Na2Pt3Se4 in Fmmm; PET-OMat-S (machine-learned potential) (remark: doubtful: it relaxed to a cell whose proportions differ from the given one's by over 8%); formation energy -0.54 eV per atom
Ca2AgIn in P4/mmm; HSE06; density of states within about 0.2 eV of the Fermi level 0.592 states/eV per atom
ordered Hg0.25Zn0.75Se0.25Te0.5S0.25 in Pm; HSE06; formation energy -0.61 eV per atom
ScAgO2 in P63/mmc, (0001) in-plane biaxial strain of -1%; PBEsol (remark: without LO-TO splitting); highest zone-center phonon 676 cm⁻¹
SrAl2P2 in P63/mmc; evGW@r2SCAN; computed smallest direct gap 2.313 eV
LiNbOsPb in F-43m; HSE03; volume 16.3 Å³ per atom
RbHS in Cmcm, at p = 4.5 GPa; PBEsol; static dielectric constant 7.9
ScO2 in P-1; r2SCAN+D3(BJ); volume 10.8 Å³ per atom
FeCu2Ga4 in I4/mmm, using the FeCu2Al4 cell parameters; PBEsol+SOC; density of states within about 0.2 eV of the Fermi level 0.513 states/eV per atom; largest spin moment on one atom 0.564 μB; largest orbital moment on one atom, in size 0.049 μB
half-Heusler ZrRhBi; PET-OMat-S+D3(BJ) (machine-learned potential); lowest optical phonon at the zone centre (negative if imaginary) 164.6 cm⁻¹; mean lattice thermal conductivity at 300 K 13.04 W/(m K); mean lattice thermal conductivity at 300 K with a single isotope of each element 13.19 W/(m K)
Nb3Ru in Immm; r2SCAN; formation energy -0.23 eV per atom
Sc2RuIr in P4/mmm; PBEsol (remark: without LO-TO splitting); highest zone-center phonon 337 cm⁻¹
NaIF6 in R-3; PET-MAD-S 1.6+D3(BJ) (machine-learned potential); lowest optical phonon at the zone centre (negative if imaginary) 55.02 cm⁻¹
CaF2 in P42/mnm; r2SCAN; energy relative to the fluorite structure 82.92 meV/atom
bcc Mo; AM05; density of states within about 0.2 eV of the Fermi level 0.620 states/eV per atom; mean Fermi velocity 7.981 10⁵ m/s; Drude plasma energy (mean over directions) 8.827 eV; resistivity times mean free path, ρλ (mean over directions) 5.891 10⁻¹⁶ Ω m²; vs measured: plasma energy = 5.78 eV (from infrared Drude fit, optical); Mo (Im-3m): product of resistivity and mean free path = 7.7 10⁻¹⁶ Ω m² (film, 295 K, by Fuchs' model, Fuchs-Sondheimer fit of resistivity against thickness)
YZnPS in R-3m; PET-OMAD-S+D3(BJ) (machine-learned potential); bulk modulus 59 GPa